selenium (space group #152) was studied in HSE06, where its calculated band gap equals 1.07 eV. In experiments on Se (P3121), the band gap is 1.74 eV (hexagonal, 300 K, direct).
BaTiO3 (space group I4/m) (+1% biaxial strain in the (001) plane) was studied in AM05, where its calculated band gap equals 2.83 eV. Measurements on unstrained BaTiO3 (tetragonal, P4mm) find a band gap of 3.3 eV.
cubic perovskite BaMoO₃ (space group #221) (at p = 2 GPa) was studied in r²SCAN, where its calculated band gap equals 0.00 eV.
Ge₂CO₂ (space group #119) (biaxial ε∥ = -0.5%, (001) plane) was studied in LDA, where its calculated band gap equals 1.50 eV.
Within GW (G0W0@PBE), ordered AlAs₀.₅Sb₀.₅ (space group #160) (+3% [11-20] uniaxial strain) is found to have a calculated band gap of 0.90 eV.
Within PW91, rock-salt ferrous oxide (biaxial ε∥ = -1%, (001) plane) is found to have a calculated band gap of 0.00 eV.
Within HSE06, Hf₂ZrGeO₈ (space group #8) is found to have a calculated band gap of 4.06 eV.
Pb₃O₂S (space group #164) was studied in HSEsol, where its calculated band gap equals 0.00 eV.
Sc₂GaN₃ (space group #12) (uniaxial ε_[100] = -3%, ε⊥ = 0) was studied in PBE, where its calculated band gap equals 0.84 eV.
Within HSE06, aktashite (Cu₆Hg₃As₄S₁₂) (uniaxial ε_[0001] = +1.5%, ε⊥ = 0) is found to have a calculated band gap of 1.13 eV.
Within HSE06@PBE, ordered Mg₀.₅Zn₀.₅O (space group #51) (biaxial ε∥ = -2%, (100) plane) is found to have a calculated band gap of 3.49 eV. In experiments on Mg0.5Zn0.5O (alloy, P63mc), the band gap is 4.5 eV (film).
GaAlO3 (space group Cm) (+0.8% uniaxial strain along [001]) was studied in HSEsol, where its calculated band gap equals 4.90 eV. Measurements on GaAlO3 (alloy, R-3c) find a band gap of 6.45 eV (film, XPS energy-loss onset).
Within GW (G0W0@PBE), half-Heusler LiMgBi is found to have a calculated band gap of 1.41 eV. As measured, it has a band gap of 0.4 eV (antifluorite type).
titanium orthosilicate (space group #216) (at p = 1.5 GPa) was studied in B3LYP, where its calculated band gap equals 6.18 eV.
ZrPCl (space group P3m1) (+1.6% biaxial strain in the (0001) plane, other dimensions held) was studied in GW (G0W0@PBE), where its calculated band gap equals 2.49 eV.
MoSnSi (space group #153) was studied in HSE06@PBE, where its calculated band gap equals 0.56 eV.